Computed values

Ga3Al2Sb5 (R3m), (11-20) surface, 8.7 Å film by LAK (remark: doubtful: it includes the strain energy of another functional's geometry) → specific surface energy 0.58 J/m^2
V₂CSi (R-3m), (11-20) facet, 4.3 Å thick film by GGA-PBE (remark: doubtful: it includes the strain energy of another functional's geometry) → specific surface energy 2.31 J/m^2
NiAs-type SnCu, (11-20) facet, 6.2 Å thick film by GGA-PBEsol → specific surface energy 1.02 J/m^2
AuCrS2 (R-3m), neutral O interstitial, 28-atom cell by GGA-PBE → maximum host-atom displacement 0.487 angstrom
Cd2SeTe (P3m1), (11-20) surface, 4.4 Å film by GGA-PBEsol → ionization potential (IP) 5.66 eV
Si2GeSn (P3m1) by TPSS → N(E) within ~0.4 eV of EF 0.075 states/eV per atom
TiAl₄ (C2/m), (100) facet, 10.9 Å thick film by GGA-PBE → specific surface energy 1.35 J/m^2
hexagonal Gd₂O₃ (P-3m1), (0001) facet, 17.5 Å thick film by r2SCAN+rVV10 → highest spin magnetic moment among all atomic sites 6.753 μB
In₅AlP₆ (Pmm2) by GGA-PBEsol → incompressibility 70 GPa
MgLaGa (P31m), neutral Mg-on-La antisite, 27-atom cell, from the pure elements by vdW-DF2 (remark: doubtful: it includes the strain energy of another functional's geometry) → E_f 0.65 eV
CoNiSi₄ (R-3m), neutral hydrogen at an interstitial site, 24-atom supercell by GGA-PBEsol → maximum host-atom displacement 0.181 angstrom
ordered Ge₁.₅Si₁.₅N₄ (P-6), silicon-site antimony, 1 in every 6 substituted by r2SCAN+rVV10 (remark: doubtful: it includes the strain energy of another functional's geometry) → energy of substitution 6.65 eV
NiAsP (Pca2₁), neutral missing nickel atom, 24-atom supercell by r²SCAN → N(E) within ~0.4 eV of EF 0.322 states/eV per atom
LiBi (P4/mmm), (110) facet, 14.1 Å thick film by r²SCAN → WF 3.87 eV
Li₂MgTl (Fm-3m) by GGA-PBEsol → lattice parameter along the a axis 6.660 angstrom, calculated density 5.453 g/cc, mean nearest-neighbour distance 2.884 angstrom, min. internuclear distance 2.884 angstrom [measured: a = 6.796 Å (diffraction)]
ordered Na₂Zn₀.₅Cd₀.₅S₂ (I222), (001) facet, 5.4 Å thick film by HSE06@PBE → conduction band minimum below the vacuum level 2.38 eV